DFT results

We ran PET-OMAD-S (machine-learned potential) on Ti2CdPb in Pmmm (+0.75% biaxial strain in the (001) plane) and found that its volume per atom is 19 Å3/atom. When LaYGa2O6 in P4/mmm is calculated with PBEsol, the volume per atom is 11 Å3/atom. We ran LDA on CdTe5 in Pmna and found that its electronic DOS in a window of about ±0.4 eV centered on the Fermi energy is 0.515 states/eV per atom. We ran PBEsol on InGaAl2P4 in R3m and found that its computed electronic band gap is 1.2 eV. We ran PBE on CdFeTe2 in P-4m2 ((001) biaxial strain, ε = +2%) and found that its maximum local spin moment is 3.040 μ_B, its strain-induced change in total energy is 2.861 meV per atom and its mean in-plane normal stress in the tension-positive convention is 0.789 GPa. We ran MACE-MPA-0 (machine-learned potential) on ScYGa2O6 in R32 (pressure: 4.5 GPa) and found that its volume per atom is 11 Å3/atom. We ran PET-OMat-S (machine-learned potential) on Sn3C2Ge in Imm2 and found that its G_Hill is 46.76 GPa, its E_Hill is 117.7 GPa, its Poisson's ratio νH in the Hill approximation is 0.259, its empirical Vickers hardness estimate is 7.061 GPa, its longitudinal wave speed cL in a polycrystal is 4.808 km s⁻¹ and its vt (polycrystal) is 2.742 km s⁻¹. We ran PBEsol on AlB3P4 in P-43m (+1% [111] uniaxial strain) and found that its min. optical phonon freq. at Γ (imag. as negative) is 207.9 cm-1. When SnGeSTe in R3m is calculated with rSCAN, the computed direct band gap is 0.272 eV. We ran PBE on Fe2PtNi9 in P4/mmm ((001) biaxial strain, ε = +3%) and found that its net magnetization is 0.9 μB/atom. We ran PBE on Al8O8TeSe3 in C2/m (remark: doubtful) and found that its electronic DOS in a window of about ±0.4 eV centered on the Fermi energy is 0.056 states/eV per atom. Experiment gives unstrained MnSi (B20, P213) a saturation moment per atom of 0.2 μB (spontaneous moment per Mn; helimagnetic in zero field). We ran PBE on B20 MnSi ((001) biaxial strain, ε = -0.8%) and found that its net magnetization is 0.5 μB/atom. We ran SevenNet-0 (machine-learned potential) on Y3Sc2GaN6 in Cm and found that its ΔHf is -1.5 eV/atom. When a sheet of InGa5Te5Se (+0.75% biaxial strain in its plane) is calculated with HSE06@PBE, the computed electronic band gap is 1.8 eV. When CsGeCl3 in Pm-3m (with the lattice vectors of CsGeBr3) is calculated with PBEsol, the C44 is 9.68 GPa, the Poisson's ratio νH in the Hill approximation is 0.212, the longitudinal wave speed cL in a polycrystal is 3.072 km s⁻¹, the vt (polycrystal) is 1.857 km s⁻¹ and the ΘD (elastic) is 191.3 K. We ran r2SCAN on Cd3MgZn2O6 in P31m (-0.5% [11-20] uniaxial strain) (remark: without LO-TO splitting) and found that its ω_max(Γ) is 559 cm-1. We ran LDA on YSc2Al2N5 in Imm2 and found that its reciprocal of the direction-averaged inverse hole effective mass is 0.395 m₀. When ZnSc2S2Se2 in Cmm2 is calculated with SevenNet-0+D3(BJ) (machine-learned potential), the G_Hill is 11.69 GPa, the E_Hill is 31.79 GPa, the Poisson's ratio νH in the Hill approximation is 0.360, the longitudinal wave speed cL in a polycrystal is 3.915 km s⁻¹, the vt (polycrystal) is 1.831 km s⁻¹ and the ΘD (elastic) is 208.0 K. When GeSiO4 in C2221 ((001) biaxial strain, ε = +2%) is calculated with revPBE+D3, the volume per atom is 14 Å3/atom. When unstrained LaCo2P2 (tetragonal, I4/mmm) is measured, the ordered moment is 0.4 μB (for Co). When LaCo2P2 in I4/mmm (with the lattice vectors of LaRu2P2) is calculated with PBE, the electronic DOS in a window of about ±0.2 eV centered on the Fermi energy is 0.586 states/eV per atom, the spin polarization around the Fermi energy is 4.16 % and the maximum local spin moment is 0.818 μ_B. When In2AlAs3 in I-4m2 ((110) biaxial strain, ε = -1.2%) is calculated with PBE, the strain-induced change in total energy is 2.034 meV per atom and the mean in-plane normal stress in the tension-positive convention is -0.999 GPa. We ran rev-vdW-DF2 on PbSnO2 in P4/nmm and found that its compression modulus is 33 GPa. When SrHgPCl in Pmm2 is calculated with r2SCAN+D3(BJ)-ATM (remark: without LO-TO splitting), the ω_max(Γ) is 355 cm-1. We ran PBEsol on Sc2InN3 in C2/m and found that its lattice parameter along the a axis is 16.60 Å, its lattice constant b is 3.212 Å, its c is 5.560 Å, its ρ_calc is 5.851 g/cm³, its average nearest-neighbour interatomic distance is 2.234 Å and its angle β between the conventional lattice vectors a and c is 109.1 °. We ran SevenNet-0 (machine-learned potential) on AuTlS2 in P3m1 (remark: doubtful: it includes the strain energy of another functional's geometry) and found that its ΔHf is -0.1 eV/atom. When CdSn2CuO4 in P4mm (pressure: 3 GPa) is calculated with LDA (remark: doubtful), the electronic DOS in a window of about ±0.2 eV centered on the Fermi energy is 0.150 states/eV per atom. When Ba2ZrTiSe6 in P-3m1 is calculated with PBEsol, the electronic DOS in a window of about ±0.2 eV centered on the Fermi energy is 0.309 states/eV per atom. We ran WC on PtCuSn2 in P-3m1 and found that its volume per atom is 20 Å3/atom. We ran PBEsol on BaSnSTe in Pmm2 and found that its ΔHf is -1.0 eV/atom. When Zn2CdHgSe4 in P-42m is calculated with HSE06@PBE, the computed electronic band gap is 1.1 eV. When YScAl2N4 in P4/mmm is calculated with PET-OMAD-S (machine-learned potential), the min. optical phonon freq. at Γ (imag. as negative) is -264.6 cm-1. In the lab, NbN (cubic, Fm-3m) shows a density of 8.36 g/cm³ (theoretical (X-ray) density). We ran PBE on NbN in I41md and found that its ρ_calc is 8.104 g/cm³, its average nearest-neighbour interatomic distance is 2.225 Å, its lattice parameter along the a axis is 2.912 Å, its c is 10.34 Å and its average nearest-neighbor distance at the 6-coordinate N site is 2.240 Å.